DFT results

| Crystal | Space group | Case | Functional | Remark | V/N [Å^3/atom] | lab value |
|---|---|---|---|---|---|---|
| Cu2CoSiS4 | Pc | - | r²SCAN+rVV10 | not the ground state | 17 | Cu2CoSiS4 (I-42m): volume 17.87 Å³/atom (diffraction) |
| B3 BeS | - | (110) biaxial strain, ε = +1% | sX-LDA | - | 14 | - |
| ZrTiSi2 | P21/m | - | DFT-HSE06 | - | 16 | - |
| HfCuAl2 | C2/m | - | optPBE-vdW | - | 16 | - |
| rhombohedral Sc₂TeS | R3m, #160 | - | PET-MAD-S 1.6 (machine-learned potential) | - | 21 | - |
| Zr2NbB6 | P6/mmm | - | DFT-PBEsol | - | 10 | - |
| trigonal In₂AlN₃ | P3̄m1, #164 | (0001) biaxial strain, ε = -1.6% | SG4 | - | 11 | - |
| Si-III | - | under 4 GPa pressure | SG4 | - | 17 | Si (Ia-3) at ambient pressure: volume 18.26 Å³/atom (diffraction) |
| gamma-TeO2 | P212121 | -2.4% uniaxial strain along [100] | MS0 | - | 16 | unstrained TeO2 (P212121): volume 15.23 Å³/atom (diffraction) |
| tetragonal BaCa₃Te₄ | P4/mmm, #123 | under 2 GPa pressure | TM | - | 33 | - |
| orthorhombic TaNbCo | Fmmm, #69 | - | DFT-PBEsol | - | 15 | - |
| orthorhombic Cu₂SiS₃ | Cmc2₁, #36 | uniaxially strained by -2% along [100] | DFT-PBEsol | - | 17 | - |
| orthorhombic Cs₂HgI | Cmcm, #63 | - | PET-OMat-S (machine-learned potential) | - | 59 | - |
| Zr3AlC | Pm-3m | - | SCAN+rVV10 | - | 18 | - |
| cubic ZrPt₄Sn | F4̄3m, #216 | - | DFT-PBEsol | - | 17 | - |
| alpha-CuGaO₂ | - | - | DFT (LDA) | - | 11 | volume 11.32 Å³/atom (diffraction) |
| tetragonal TaNi₆Cd | P4/mmm, #123 | - | DFT-PBEsol | - | 12 | - |
| Y2Ag3Pt3P2 | Fmm2 | - | AM05 | - | 18 | - |
| 2H-WSe₂ | - | under 0.5 GPa pressure | PET-OMat-S+D3(BJ) (machine-learned potential) | - | 20 | WSe2 (P63/mmc) at ambient pressure: volume 20.15 Å³/atom (diffraction) |
| monoclinic NbW₂ | C2/m, #12 | - | PET-OMat-S (machine-learned potential) | - | 17 | - |
| tetragonal WMo₈ | I4/mmm, #139 | (100) biaxial strain, ε = +1.2% | PET-MAD-S 1.6 (machine-learned potential) | - | 16 | - |
| rhombohedral NaBe₄P₃ | R3̄m, #166 | - | DFT-PBEsol | - | 14 | - |
| orthorhombic Hf₂ZrN | Cmmm, #65 | - | OFR2 | - | 17 | - |
| tetragonal Cs₂TiBr₅I | I4mm, #107 | (110) biaxial strain, ε = -0.5% | DFT-PBEsol | - | 35 | - |